- In2ScYN4 (P4mm), -1% biaxial strain in the (001) plane: GGA-PBEsol lowest Γ-point phonon frequency excluding acoustic modes (imaginary reported as negative) 102.0 cm-1
- PtIr2Zr (P4/mmm): HSE lowest Γ-point phonon frequency excluding acoustic modes (imaginary reported as negative) 135.6 cm-1
- NiCo2W (I4/mmm): HISS lowest Γ-point phonon frequency excluding acoustic modes (imaginary reported as negative) 166.6 cm-1
- beta-AuSe (C2/m), +1.5% uniaxial strain along [001]: r2SCAN+D3(BJ) lowest Γ-point phonon frequency excluding acoustic modes (imaginary reported as negative) 53.32 cm-1
- C15b Laves phase SnCu4Mg, +2% biaxial strain in the (001) plane, other dimensions held: GGA-PBEsol lowest Γ-point phonon frequency excluding acoustic modes (imaginary reported as negative) 69.70 cm-1
- Pd3Ti2ZrSi3 (P3m1): HSE lowest Γ-point phonon frequency excluding acoustic modes (imaginary reported as negative) 85.51 cm-1
- skutterudite iridium triantimonide, -2.4% biaxial strain in the (111) plane: GGA-PBEsol lowest Γ-point phonon frequency excluding acoustic modes (imaginary reported as negative) 79.04 cm-1, mean phonon thermal conductivity κph at a temperature of 300 K 18.35 W/m·K, κL (⊥ c, 300 K) 18.37 W/m·K, lattice thermal conductivity parallel to c (300 K) 18.29 W/m·K, average κL at 300 K (isotopically pure) 18.51 W/m·K; vs experiment: unstrained IrSb3 (Im-3): thermal conductivity = 16 W/(m K) (300 K); unstrained IrSb3 (skutterudite, Im-3): thermal conductivity = 16 W/(m K) (approximate), thermal conductivity = 9 W/(m K) (300 K)
- PdPtMg2 (Cmmm): HSE lowest Γ-point phonon frequency excluding acoustic modes (imaginary reported as negative) 63.48 cm-1